{"formula": "CrZr2O6", "sg": "P-1", "xc": "Boltzmann equation in r2SCAN+U", "remark": "without scattering by spins", "κL,max/κL,min at 300 K from the r²SCAN+U phonon BTE": 1.49, "κ_lat along the lowest-conductivity axis (T = 300 K, BTE, r²SCAN+U) [W/(m K)]": 6.92, "average lattice thermal conductivity at 300 K (r2SCAN+U) [W/(m K)]": 8.78}
{"formula": "tetragonal Ir2ThSi2 (1 0 0)", "sg": "P4/nmm", "xc": "DFT (r2SCAN)", "surface energy per unit area [J m⁻²]": 1.8}
{"formula": "Ag2HgSnTe4", "sg": "I-4", "xc": "r2SCANh", "ΔHf [eV per atom]": -0.2}
{"formula": "carlfriesite (CaTe3O8)", "xc": "G0W0 with the Bethe-Salpeter equation (from r2SCAN)", "remark": "estimated for the indirect exciton, with the direct one at 3.86 eV", "calculated optical band gap (G0W0-BSE) [eV]": 3.78}
{"formula": "tetragonal Al2MgGeN4", "sg": "I-42m", "xc": "DD-r2SCANH with spin-orbit coupling", "calculated bandgap [eV]": 5.6}
{"formula": "Mg2ZnTe3", "sg": "Cc", "xc": "DFT (r2SCAN)", "largest principal value of the r2SCAN BTE lattice thermal conductivity tensor at 300 K [W/(m K)]": 11.39, "r2SCAN lattice thermal conductivity for 50 nm grains normalized to the bulk value at 300 K [%]": 29.1}
{"formula": "orthorhombic SnZrKF7", "sg": "Pnma", "xc": "PBE0", "volume [Å³/atom]": 17, "lab value": "SnZrKF7 (Pmna): volume 15.50 Å³/atom (diffraction)"}
{"formula": "Mg3WN4", "sg": "Pmn21", "xc": "DFT (r2SCAN)", "volume [Å³/atom]": 13}